First-principles data

According to PBEsol, stibnite Sb2S3 (Pnma, No. 62) has a calculated lowest direct bandgap of 1.195 eV. Experiment gives Sb2S3 (Pnma) a smallest direct gap of 1.72 eV (single crystal, optical absorption). According to r²SCAN, Co3NbGe2 (P6_3/mmc, No. 194) has a net magnetization of 0.1 μ_B/atom. According to HSE12s, Rh2Cd3 (P-3m1) has a DOS near EF (about ±0.2 eV) of 0.253 states/eV per atom. According to MACE-MPA-0+D3(BJ) (machine-learned potential), Zn7S3Se4 (Imm2, No. 44) (+0.5% biaxial strain in the (001) plane) has a strain-induced change in total energy of 0.234 meV per atom and a direction-averaged in-plane stress σip (positive for tension) of 0.345 GPa. At the r²SCAN level, RhSc2Lu4O12 (P1, No. 1) shows a largest local magnetic moment (spin contribution) of 1.352 μ_B. According to PET-MAD-S 1.6 (machine-learned potential), SnCdAgCuSe2Te2 (P1, No. 1) has a frequency of the lowest Γ-point optical mode (negative values denote imaginary frequencies) of 38.35 cm^-1. At the LDA level, Al5InAg (P4/mmm, No. 123) (on the lattice of AgInGa5) shows a DOS near EF (about ±0.2 eV) of 0.377 states/eV per atom. At the r²SCAN level, Cs2MnF6 (P-3m1) (+1% biaxial strain in the (0001) plane) shows a largest local magnetic moment (spin contribution) of 2.783 μ_B. According to r2SCAN+D3(BJ), C6H2B2F2Se4 (P-1, No. 2) has a formation energy of -0.4 eV atom⁻¹. At the r²SCAN level, Co2P2O7 (P2_1/c, No. 14) shows a length of lattice vector a of 4.473 angstrom, a unit-cell edge length b of 9.838 angstrom, a lattice parameter c of 5.373 angstrom, a ρ of 4.135 g/cc, a mean distance to the closest neighbouring atom of 1.613 angstrom and a lattice angle β of the conventional cell of 97.49 °. Experimentally, it has a = 4.488, b = 9.923, c = 5.339 Å (X-ray diffraction, on the paper's own axes). According to PBEsol, Sr4Ga3Ge (Pmm2) has a DOS near EF (about ±0.2 eV) of 0.749 states/eV per atom. According to v2-sregTM, ScAgSeS (R3m, No. 160) has an effective mass of electrons of 1.26 m0. According to PET-MAD-S 1.6 (machine-learned potential), Pb2SnCd3As3Sb3 (Cm, No. 8) has a K0 of 42 GPa. At the HSE06 level, Mo4N3 (I4/mmm, No. 139) shows a calculated band gap Eg of 0.0 eV. According to LDA, Au2InSb (P4/mmm, No. 123) (-0.5% uniaxial strain along [100]) has a cell volume per atom of 22 Å^3/atom. At the PBEsol level, Co2Ta (Fd-3m, No. 227) (+1.5% biaxial strain in the (001) plane) shows a ρ of 13.32 g/cc, a mean distance to the closest neighbouring atom of 2.478 angstrom, a shortest Co–X distance (X in the first shell) of 2.351 angstrom, a distance from Co to its farthest first-shell neighbor of 2.384 angstrom and a strain perpendicular to the (001) plane of -1.312 %. As measured, unstrained Co2Ta (α, MgZn2 type, P63/mmc) has a density of 12.73 g/cm³ (X-ray density, X-ray diffraction).